Calculated properties

1. SrPbO2 in Pmc2_1, no. 26: r2SCAN+rVV10 formation energy from the elements -2.14 eV atom⁻¹
2. TaS2 (tantalum disulfide) in R-3m, no. 166, -0.8% biaxial strain in the (0001) plane: r2SCAN+D3(BJ) volume per atom 19.5 Å³/atom; vs lab value: unstrained TaS2 (Fmm2): volume = 35.06 Å³/atom (diffraction)
3. Mg4InGaSb2N8 in Pm, no. 6: LDA electron effective mass 0.16 m0
4. Zn2Ge in Fm-3m, no. 225: MS0 volume per atom 17.5 Å³/atom
5. Ag3AuSe2 in R32, no. 155: r²SCAN hole effective mass (harmonic mean over directions) 0.796 m0
6. Sr2Al3Ge in R-3m: MACE-MPA-0 (machine-learned potential) (remark: without LO-TO splitting) highest optical phonon frequency at Γ 230 cm^-1
7. AlP (aluminum phosphide) in P4_2/mnm, no. 136, -1.5% biaxial strain in the (100) plane: r2SCAN+D3(BJ)-ATM wavenumber of the lowest-lying optical phonon at the Brillouin zone centre (negative if imaginary) 49.81 cm^-1, mean electronic dielectric constant ε∞ 7.145, n∞ (orientational average) 2.673; vs lab value: unstrained AlP (F-43m): electronic permittivity = 7.54; unstrained AlP (zincblende, F-43m): refractive index = 3 (300 K)
8. InGa2BAs4 in Cm, no. 8: r²SCAN (remark: doubtful: the gap is so narrow that the bands may be inverted) electron effective mass 0.05 m0